DFT results

Compound  Symmetry  Case  Theory  Result  observed
Ba2MnTe3  Pnma  -  r2SCAN meta-GGA  bulk modulus B 31 GPa  -
rubidium manganese oxide Rb2Mn3O4  C2/c  -  r²SCAN+U  density ρ 4.47 g/cm³; E_compound − E_competing phases -33 meV atom⁻¹  -
barium zinc silicide Ba4ZnSi3  Pmm2  -  r2SCAN meta-GGA  ΔEf -0.41 eV per atom  -
NaDyTi2O6  Pmn21  -  r²SCAN+U  ΔEf -3.35 eV per atom  -
Mn-Co-Ga compound MnCo5Ga2  I4/mmm  -  r2SCAN meta-GGA  first-step mass gain due to S uptake 6.6 %  -
(C4H6O4)(CH4ON2)  C2/c  -  r²SCAN+rVV10  ΔEf -0.68 eV per atom  -
Cr-Rh compound Cr2Rh5  C2/c  (201) slab  r2SCAN meta-GGA  E_vac − EF 4.86 eV  -
Ti2SbP  P63/mmc  -  r2SCAN meta-GGA  density ρ 5.72 g/cm³; E_compound − E_competing phases -62 meV atom⁻¹; cohesive energy of the solid 4.84 eV per atom; density of states at the Fermi level 0.35 per eV per atom  -
palladium lead arsenide Pd5PbAs  P4/mmm  -  r2SCAN meta-GGA  ΔEf -0.37 eV per atom  -
silver iron indium telluride AgFe2InTe4  I-42m  (101) slab  r²SCAN+rVV10  surface energy 0.49 J m⁻²  -
silver cadmium aluminum telluride AgCdAlTe3  Cm  -  derived from DFT (r²SCAN)  Eg (r2SCAN starting point of G0W0) 0.95 eV  -
chromium titanium sulfide Cr2TiS4  C2/m  -  r2SCAN meta-GGA  G-modulus 55 GPa; E 133 GPa  -
calcium antimonide Ca5Sb3  P63/mcm  (10-12) slab  r²SCAN+rVV10  surface energy 0.68 J m⁻²  -
iron(II) oxide  I4/mmm  -  r²SCAN+U  calculated direct band gap 2.14 eV  -
TiCu4Al  P3m1  -  r2SCAN meta-GGA  volume per atom 12.7 Å³/atom  -
BeAl2SiN4  Pmn21  (010) surface  r2SCAN meta-GGA  surface energy 2.40 J m⁻²  -
Er2Zn(SeO4)2(TeO3)2  P-1  -  r²SCAN+U  volume per atom 13.9 Å³/atom  -
antifluorite Li2Te  Fm-3m  -  r²SCAN+rVV10  density ρ 3.45 g/cm³; E_compound − E_competing phases -243 meV atom⁻¹; cohesive energy of the solid 3.09 eV per atom  density = 3.39 g/cm³ (fluorite, X-ray), cohesive energy = 2.97 eV per atom (heats of formation)
MnW(PO4)2  P21/m  -  r²SCAN+U  bulk modulus B 53 GPa  -
potassium zinc phosphide K4ZnP2  R-3m  -  r2SCAN meta-GGA  volume per atom 34.1 Å³/atom  volume = 34.53 Å³/atom (diffraction)
silver gallium telluride  I-42d  -  DFT (PBEsol)  volume per atom 29.8 Å³/atom  volume = 29.51 Å³/atom (diffraction)
Tc-Cu-Al compound TcCuAl2  P4/mmm  (101) slab  r2SCAN meta-GGA  surface energy 2.14 J m⁻²  -
Mn5Co2  C2/m  (112) surface  r2SCAN meta-GGA  surface energy 2.02 J m⁻²  -
AgBSe2  I-42d  -  derived from the Wannier-Mott model (on r²SCAN's masses and permittivity) and from G₀W₀@r²SCAN  S1 exciton binding energy normalized to the lowest direct G₀W₀ bandgap 1.35 %  -